{"compound": "Hg2MgTe3", "space_group": "Imm2", "system": "(010)-oriented surface, slab thickness = 13.8 Å", "method": "DFT-PBEsol", "CBM depth below vacuum [eV]": 4.41}
{"compound": "Bi3Mg4Rb", "space_group": "P4/mmm", "system": "point defect Ba_Rb, 1/4 substitution", "method": "DFT-PBEsol", "calculated occupied-unoccupied gap [eV]": 0.000}
{"compound": "CoPd2", "space_group": "I4/mmm", "system": "(001) surface, 16.6 Å film", "method": "MACE-MPA-0 (machine-learned potential)", "surface energy σ [J/m^2]": 1.35}
{"compound": "Sr2AgSn5", "space_group": "I4mm", "system": "Ga substituting for Sn (8-fold site), 1 in 20", "method": "r²SCAN+SOC", "density of states N(E) averaged over approximately EF ± 0.4 eV [states/eV per atom]": 0.373}
{"compound": "IrSbTe", "space_group": "P213", "method": "MS2", "electron band mass [m_e]": 0.63}
{"compound": "HfMoO4", "space_group": "I41/amd", "method": "HISS", "electron band mass [m_e]": 1.02}
{"compound": "NiHf2GeSi", "space_group": "C2/m", "system": "(010)-oriented surface, slab thickness = 3.9 Å", "method": "DFT-HSE06", "density of states N(E) averaged over approximately EF ± 0.2 eV [states/eV per atom]": 0.337}
{"compound": "Al4Pt2WTi", "space_group": "Pmm2", "system": "point defect V_Al⁰ (site 2 of 4), supercell of 32 atoms", "method": "rev-vdW-DF2", "density of states N(E) averaged over approximately EF ± 0.4 eV [states/eV per atom]": 0.609}
{"compound": "Al2Pt5Mg", "space_group": "I4/mmm", "method": "EAM (force field)", "remark": "doubtful: it relaxed to a cell whose proportions differ from the given one's by over 8%", "bulk modulus K [GPa]": 212}
{"compound": "Pt4ScCa2Si3", "space_group": "C222", "system": "point defect V_Ca⁰, supercell of 30 atoms", "method": "DFT-PBEsol", "remark": "doubtful: the average over energy may be far from the value at the Fermi level itself, and can even change the other way", "density of states N(E) averaged over approximately EF ± 0.4 eV [states/eV per atom]": 0.554}
{"compound": "Mg2K2Si2O7", "space_group": "P-31m", "system": "(10-10)-oriented surface, slab thickness = 8.8 Å", "method": "SOGGA", "CBM depth below vacuum [eV]": 0.82}
{"compound": "HfPbO3", "space_group": "R3c", "system": "point defect Al_Pb, 1/6 substitution", "method": "DFT-HSE06", "calculated widest band gap in the vicinity of the Fermi level [eV]": 2.329, "calculated occupied-unoccupied gap [eV]": 1.083, "net magnetic moment of the simulation cell (spin only) [μB]": 1, "largest on-site spin moment [μB]": 0.181, "observed": "undoped HfPbO3 (perovskite, Pbam): band gap 3.4 eV (optical measurement)"}
{"compound": "Ir2Zr2La", "space_group": "I4/mmm", "system": "point defect V_Zr⁰, 25-atom cell, chemical potentials of the pure elements", "method": "vdW-DF-C09", "remark": "doubtful: it includes the strain energy of another functional's geometry", "energy of formation [eV]": 3.91}
{"compound": "In2GaAsSb2", "space_group": "P-4m2", "system": "neutral Ga-on-In antisite (site 1 of 2), 24-atom cell, from the pure elements", "method": "MACE-MPA-0 (machine-learned potential)", "energy of formation [eV]": -0.07}
{"compound": "Ca2FeO3Br", "space_group": "P4/nmm", "method": "DFT (LDA)", "remark": "not the ground state", "density of states N(E) averaged over approximately EF ± 0.4 eV [states/eV per atom]": 0.341, "largest on-site spin moment [μB]": 3.634}
{"compound": "Al2SSe2", "space_group": "Imm2", "system": "(100)-oriented surface, slab thickness = 11.4 Å", "method": "DFT-PBEsol", "CBM depth below vacuum [eV]": 4.15}
{"compound": "Zn2Rh4MgGe", "space_group": "P4/mmm", "system": "point defect Zn_Rh⁰, supercell of 32 atoms", "method": "DFT-r2SCAN", "mean outward relaxation of the nearest neighbours around the defect [Å]": 0.005, "greatest distance moved by any host atom [Å]": 0.117}
{"compound": "HgCs2F6", "space_group": "Fm-3m", "method": "r²SCAN+SOC", "remark": "doubtful: it includes the strain energy of another functional's geometry", "ΔHf [eV per atom]": -1.97}
{"compound": "CdMg2S2Se", "space_group": "Cmc21", "system": "(100)-oriented surface, slab thickness = 6.2 Å", "method": "DFT-r2SCAN", "E_vac − E_VBM [eV]": 6.32}
{"compound": "PdNiCu2", "space_group": "R-3m", "system": "(11-20) surface, 3.9 Å film", "method": "DFT-PBEsol", "vacuum work function [eV]": 4.70}
{"compound": "BiSn2In9", "space_group": "P4/mmm", "method": "DFT-r2SCAN", "density of states N(E) averaged over approximately EF ± 0.4 eV [states/eV per atom]": 0.485}
{"compound": "Al3Cu2", "space_group": "P-3m1", "system": "point defect Ge_Al (6-fold site), 1/18 substitution", "method": "DFT (LDA)", "density of states N(E) averaged over approximately EF ± 0.4 eV [states/eV per atom]": 0.285}
{"compound": "Zn3Hg2Se2Te3", "space_group": "R3m", "method": "PET-OMAD-S (machine-learned potential)", "bulk modulus K [GPa]": 49}
{"compound": "Ga6As4PSb", "space_group": "P1", "method": "GFN1-xTB (tight binding)", "cell volume per atom [Å^3/atom]": 25.8}